First-principles data

At the PBEsol0 level, monoclinic Na4CuO3 [No. 9] shows a computed Eg of 3.08 eV.
According to PET-OMat-S (machine-learned potential), rhombohedral TiBiFe2O6 [No. 146] (under uniaxial strain of +0.8% in the [1-100] direction) (remark: not the ground state) has a strain energy Es of 0.321 meV per atom and a uniaxial stress σ (positive in tension) of 1.108 GPa.
According to PBEsol, tetragonal ordered BaHf0.5Zr0.5O3 [No. 123] ((110) biaxial strain, ε∥ = -2.4%, ε⊥ = 0) has an average nearest-neighbor distance ⟨dNN⟩ of 2.208 angstrom, a minimum distance from Ba to its nearest neighbors of 2.874 angstrom and a maximum distance from Ba to its first-shell neighbors of 2.944 angstrom.
At the r2SCAN+rVV10 level, trigonal ordered Mo0.75W0.25S1.25Se0.75 [No. 156] (biaxially strained by -0.8% in the (0001) plane) shows a computed Eg of 0.70 eV.
At the PBEsol level, monoclinic ordered InAs0.75Sb0.25 [No. 8] (biaxially strained by +1% in the (001) plane) shows a strain energy Es of 1.470 meV per atom and a mean in-plane stress σ∥ (positive = tensile) of 0.785 GPa.
At the PBE0@PBE level, a free-standing 2D crystal of BiSbSe3 (under an in-plane biaxial strain of +1.2%) shows an electron affinity (EA) of 4.66 eV.
According to PBE, rhombohedral NbMoN2 [No. 166] has a near-Fermi-level density of states (DOS, window half-width ≈ 0.2 eV) of 0.677 states/eV per atom and a mean Fermi velocity ⟨vF⟩ of 5.369 10⁵ m/s.
According to PBE+U, Li3V6O13 [C2/m] has a formation energy from the elements of -2.42 eV per atom.
At the AM05 level, rhombohedral Zn3InGaO6 [No. 160] (at 15 GPa) shows a V/N of 10.9 Å3/atom.
At the PET-OMAD-S (machine-learned potential) level, WC-type MoP (biaxially strained by -2% in the (10-10) plane) (remark: without LO-TO splitting) shows a top zone-centre optical mode of 420 1/cm. In the lab, unstrained MoP (P-6m2) shows a highest zone-centre phonon of 409 cm⁻¹ (single crystal, Raman at room temperature).
According to MACE-MPA-0 (machine-learned potential), hexagonal ordered FeGe0.5Si0.5 [No. 187] has a V/N of 13.5 Å3/atom.
At the PBE level, tetragonal Pb2ZrSnO6 [No. 107] (biaxially strained by +1% in the (001) plane) shows an a of 5.947 angstrom, a c of 8.337 angstrom, a ρ of 8.113 g/cm³, an average nearest-neighbor distance ⟨dNN⟩ of 2.170 angstrom, a minimum distance from Pb to its nearest neighbors of 2.608 angstrom and a maximum distance from Pb to its first-shell neighbors of 2.608 angstrom.